{"compound": "STi", "space_group": "P63/mmc", "system": "C dopant on a S site (CS), 1 in 18", "method": "r2SCAN meta-GGA", "lattice parameter along the a axis [Å]": 3.268, "length of lattice vector c [Å]": 6.343, "mean distance between the dopant and its 6 nearest neighbours [Å]": 2.257, "per-atom volume change ΔV/V0 [%]": -1.092}
{"compound": "Ni5Cu", "space_group": "P-6m2", "method": "DFT (PBEsol)", "lattice parameter along the a axis [Å]": 2.452, "length of lattice vector c [Å]": 12.15, "ρ [g/cm³]": 9.376, "average nearest-neighbor distance [Å]": 2.451, "shortest nearest-neighbor distance [Å]": 2.451}
{"compound": "Ba3NiO4", "space_group": "R-3c", "system": "Cu substituting for Ni, 1 in 4", "method": "r2SCAN meta-GGA", "lattice parameter along the a axis [Å]": 7.835, "length of lattice vector c [Å]": 16.66, "mean distance between the dopant and its 3 nearest neighbours [Å]": 1.862, "per-atom volume change ΔV/V0 [%]": 0.115}
{"compound": "AgAlZr", "space_group": "Cmcm", "method": "r2SCAN meta-GGA", "lattice parameter along the a axis [Å]": 3.147, "lattice parameter b [Å]": 16.12, "length of lattice vector c [Å]": 4.357, "ρ [g/cm³]": 6.793, "average nearest-neighbor distance [Å]": 2.719, "shortest nearest-neighbor distance [Å]": 2.593}
{"compound": "CSi9Sn2", "space_group": "P3m1", "method": "r2SCAN meta-GGA", "lattice parameter along the a axis [Å]": 3.841, "length of lattice vector c [Å]": 19.23}
{"compound": "half-Heusler MgNiSb", "space_group": "F-43m", "method": "r2SCAN meta-GGA", "lattice parameter along the a axis [Å]": 6.033, "experimental value": "a = 6.045 Å (C1_b)"}
{"compound": "AlB4P3As2", "space_group": "R3m", "method": "HSE06 hybrid DFT", "lattice parameter along the a axis [Å]": 3.384, "length of lattice vector c [Å]": 42.35}
{"compound": "Ti5Si3", "space_group": "P63/mcm", "system": "Pb substituting for Ti (8-fold site), 1 in 30", "method": "r2SCAN meta-GGA", "lattice parameter along the a axis [Å]": 7.476, "length of lattice vector c [Å]": 5.146, "mean distance between the dopant and its 8 nearest neighbours [Å]": 2.743, "per-atom volume change ΔV/V0 [%]": 1.512}
{"compound": "PdCd", "space_group": "P4/mmm", "method": "r2SCAN meta-GGA", "lattice parameter along the a axis [Å]": 3.039, "length of lattice vector c [Å]": 3.686, "experimental value": "a = 3.032, c = 3.623 Å (296 K, powder XRD)"}
{"compound": "Al4O7Sr", "space_group": "C2/c", "system": "Ta dopant on an Al site (TaAl) (site 2 of 2), 1 in 8", "method": "HSE06 hybrid DFT", "lattice parameter along the a axis [Å]": 13.19, "lattice parameter b [Å]": 9.011, "length of lattice vector c [Å]": 5.685, "mean distance between the dopant and its 4 nearest neighbours [Å]": 1.942, "per-atom volume change ΔV/V0 [%]": 3.376}
{"compound": "Ta2NbWS8", "space_group": "Pmm2", "method": "r2SCAN+D3(BJ)", "lattice parameter along the a axis [Å]": 3.287, "lattice parameter b [Å]": 12.25, "length of lattice vector c [Å]": 5.707}
{"compound": "ordered In0.5Ga0.5As", "space_group": "P-4m2", "method": "r2SCAN meta-GGA", "lattice parameter along the a axis [Å]": 4.154, "length of lattice vector c [Å]": 11.84}
{"compound": "CrB-type GeY", "space_group": "Cmcm", "method": "r2SCAN meta-GGA", "lattice parameter along the a axis [Å]": 4.285, "lattice parameter b [Å]": 10.73, "length of lattice vector c [Å]": 3.954, "ρ [g/cm³]": 5.901, "average nearest-neighbor distance [Å]": 2.828, "shortest nearest-neighbor distance [Å]": 2.686, "experimental value": "a = 4.262, b = 10.694, c = 3.941 Å (powder, diffraction, on the paper's own axes)"}
{"compound": "Pt2NiCu5", "space_group": "Pmmm", "method": "r2SCAN meta-GGA", "lattice parameter along the a axis [Å]": 3.657, "lattice parameter b [Å]": 3.694, "length of lattice vector c [Å]": 7.319}
{"compound": "wurtz-stannite Cu2MgSe4Si", "method": "r2SCAN meta-GGA", "lattice parameter along the a axis [Å]": 7.954, "lattice parameter b [Å]": 6.782, "length of lattice vector c [Å]": 6.515, "experimental value": "a = 7.953, b = 6.797, c = 6.507 Å (293 K, diffraction, on the paper's own axes)"}
{"compound": "In4S2Se3", "space_group": "C2/m", "method": "r2SCAN meta-GGA", "lattice parameter along the a axis [Å]": 13.40, "lattice parameter b [Å]": 3.941, "length of lattice vector c [Å]": 9.855}
{"compound": "CaYAgIn", "space_group": "F-43m", "system": "Si substituting for In, 1 in 8", "method": "r2SCAN meta-GGA", "lattice parameter along the a axis [Å]": 7.409, "mean distance between the dopant and its 8 nearest neighbours [Å]": 3.096, "per-atom volume change ΔV/V0 [%]": -1.453}
{"compound": "wakefieldite (O4VY)", "system": "Au dopant on an Y site (Au_Y), 1 in 6", "method": "HSE06 hybrid DFT", "lattice parameter along the a axis [Å]": 6.976, "length of lattice vector c [Å]": 6.417, "mean distance between the dopant and its 8 nearest neighbours [Å]": 2.430, "per-atom volume change ΔV/V0 [%]": -1.726}
{"compound": "Cu2SnTe3", "space_group": "Cm", "method": "r2SCAN meta-GGA", "lattice parameter along the a axis [Å]": 7.482, "lattice parameter b [Å]": 12.98, "length of lattice vector c [Å]": 4.362, "ρ [g/cm³]": 6.059, "average nearest-neighbor distance [Å]": 2.609, "average nearest-neighbor distance around Sn (CN = 4) [Å]": 2.826, "experimental value": "Cu2SnTe3 (tetragonal): density 6.27 g/cm³ (calculated from X-ray cell)"}
{"compound": "Ag2GeLaSn", "space_group": "I4mm", "method": "r2SCAN meta-GGA", "lattice parameter along the a axis [Å]": 4.452, "length of lattice vector c [Å]": 11.49, "ρ [g/cm³]": 7.964, "average nearest-neighbor distance [Å]": 2.791, "shortest nearest-neighbor distance [Å]": 2.632}
{"compound": "MoP", "space_group": "P3m1", "system": "Au dopant on a Mo site (AuMo), 1 in 18", "method": "r2SCAN meta-GGA", "lattice parameter along the a axis [Å]": 3.251, "length of lattice vector c [Å]": 3.190, "mean distance between the dopant and its 6 nearest neighbours [Å]": 2.552, "per-atom volume change ΔV/V0 [%]": 1.272}
{"compound": "LiScAs2O7", "space_group": "C2", "method": "HSE06 hybrid DFT", "lattice parameter along the a axis [Å]": 6.797, "lattice parameter b [Å]": 8.568, "length of lattice vector c [Å]": 4.864, "experimental value": "a = 6.79, b = 8.532, c = 4.845 Å (single crystal, 293 K, single-crystal X-ray diffraction, on the paper's own axes)"}
{"compound": "CuRh2Si", "space_group": "Fm-3m", "method": "r2SCAN meta-GGA", "lattice parameter along the a axis [Å]": 5.839}
{"compound": "Pb6STe5", "space_group": "P-1", "system": "Sb dopant on a Pb site (SbPb) (next to 1 S and 5 Te), 1 in 12", "method": "r2SCAN meta-GGA", "lattice parameter along the a axis [Å]": 4.561, "lattice parameter b [Å]": 7.894, "length of lattice vector c [Å]": 12.05, "mean distance between the dopant and its 6 nearest neighbours [Å]": 3.126, "per-atom volume change ΔV/V0 [%]": 0.421}